Computed values

We ran HSE06@PBE on the (10-10) facet of wurtzite GaAs (P6_3mc) (6.9 Å thick film) and found that its electron affinity is 3.6 eV. In experiments on GaAs (F-43m), the electron affinity is 4.06 eV.
When the (11-20) facet of Al1 In2 Sb3 (P3m1) (6.8 Å thick film) is calculated with HSE06@PBE, the computed VBM–CBM gap is 0.6 eV.
We ran MACE-MPA-0 (machine-learned potential) on SiGe3N4O2 (P1) and found that its G_VRH is 61.91 GPa, its VRH Young's modulus is 152.6 GPa, its highest Γ-point phonon frequency of the simulation cell is 915.2 1/cm, its enthalpy of mixing ΔH_mix from the Cmc21 end members Si2N2O and Ge2N2O is 0.323 meV/atom, its VRH Poisson's ratio is 0.233 and its longitudinal wave velocity of the polycrystalline aggregate is 6.627 km/s.
We ran SevenNet-l3i5 (machine-learned potential) on an Al substitutional on Si (site 1 of 5) in C5 Ge1 Si5 Sn1 (P3m1) (sublattice concentration 1/20) and found that its substitution energy E_sub is 0.3 eV.
We ran HSE06@PBE on the (100) facet of Al1 F4 K1 (I-4m2) (11.0 Å thick film) and found that its electron affinity is 2.3 eV.
We ran PBE on a sheet of Sn4Te3S3Se2 (remark: doubtful: it includes the strain energy of another functional's geometry) and found that its enthalpy of mixing from the two-dimensional end members Sn2S3Se and Sn2Te3Se of the same structure type is 18.99 meV/atom.
When a neutral N monovacancy in C3 N1 V4 (Pm-3m) (vs. pure elements, 32 atoms/cell) is calculated with PBEsol, the ΔE_f is 1.4 eV.
We ran PBE on the (11-20) facet of As2 Cd1 Si1 (R3m) (8.2 Å thick film) and found that its electron affinity is 4.5 eV. Experiment gives As2 Cd1 Si1 (chalcopyrite, I-42d) an electron affinity of 3.85 eV.
When the (11-20) facet of Mg2 S3 Se1 Zn2 (P3m1) (9.8 Å thick film) is calculated with PBE0@PBE, the computed VBM–CBM gap is 4.3 eV.
When C1 In2 La6 O1 (P4/mmm) is calculated with MACE-MPA-0 (machine-learned potential), the elastic tensor component C44 is 31.86 GPa.
We ran r²SCAN+rVV10 on an atomically thin sheet of Ge2 S3 Se1 Sn2 (remark: doubtful) and found that its electron affinity is 4.0 eV.
We ran MACE-MPA-0 (machine-learned potential) on a C substitutional on N (next to 2 Al) in Al2 In2 N3 P1 (Cm) (sublattice concentration 1/12) and found that its substitution energy E_sub is 2.3 eV.
We ran LDA on Pb3ZrTi2O9 (Pmm2) and found that its computed largest E_g near the Fermi energy is 1.912 eV and its computed E_LUMO − E_HOMO is 1.912 eV.
We ran r2SCAN on an atomically thin sheet of Ga2 Se1 Te1 (remark: doubtful) and found that its electron affinity is 4.1 eV.
We ran PBE on the (001) surface of AuCuSn2 (Pnnm) (6.5 Å film) and found that its electron work function is 4.4 eV.
When beta-SrSi2 (I4_1/amd) is calculated with MACE-MPA-0 (machine-learned potential), the formation energy is -0.4 eV/atom. When it is measured, the formation enthalpy is -120.9 kJ/mol (298 K, Knudsen effusion mass spectrometry and weight loss).
When an atomically thin sheet of Ga1 In1 O2 (P3m1) (1-layer-thick film) is calculated with LDA (remark: doubtful: it includes the strain energy of another functional's geometry), the formation energy is -1.5 eV/atom.
We ran optB86b-vdW on an atomically thin sheet of Nb1 S1 Te1 (R3m) (4 monolayers) (remark: doubtful) and found that its electron work function is 5.1 eV.
We ran PBE on a neutral Te-on-Se antisite in Se1 Te1 Zr1 (P-6m2) (vs. pure elements, 24 atoms/cell) (remark: doubtful: it includes the strain energy of another functional's geometry) and found that its ΔE_f is 0.7 eV.
We ran PBE on ilmenite CdTiO3 (R-3) (remark: doubtful: it includes the strain energy of another functional's geometry) and found that its formation energy is -2.2 eV/atom. In the lab, CdTiO3 (R-3) shows a formation enthalpy of -1186.6 kJ/mol (hexagonal, 298 K).
We ran PBEsol+D3 on a neutral F monovacancy in frankdicksonite (BaF2) (24-atom supercell) (remark: doubtful) and found that its total spin magnetic moment of the cell is 0.000 μ_B and its largest atomic spin magnetic moment is 0.000 μ_B.
We ran PET-MAD-S 1.6 (machine-learned potential) on Bi1 Li3 (P6_3/mmc) and found that its formation energy is -0.6 eV/atom. Experimentally, Bi1 Li3 (Fm-3m) has a formation enthalpy of -232.3 kJ/mol, or -0.6019 eV/atom.
We ran PBEsol on a neutral Si-on-Zr antisite in O4 Si1 Zr1 (I4_1/amd) (vs. pure elements, 36 atoms/cell) and found that its ΔE_f is 6.6 eV.
We ran PBEsol on Mn1 Ni6 Pt1 (Fm-3m) and found that its lattice constant a is 7.126 Å.